Simulation summary

brucite MgH2O2 (space group P-3m1), sheet, 5 layers; PBEsol+D3 (remark: doubtful); computed E_gap 4.17 eV
SnHfGeSiO₈ (space group Pmmm, orthorhombic); DFT-PBEsol; computed E_gap 1.41 eV
Sb₂STe₂ (space group R3m, rhombohedral), two-dimensional crystal, 2-layer-thick film; PBE+D3(BJ); computed E_gap 0.34 eV
wurtzite ZnS (space group P63mc), (11-20) surface, 5.8 Å film; HSE06@PBE; computed E_gap 3.84 eV; vs experiment: bulk ZnS (P63mc): band gap = 3.87 eV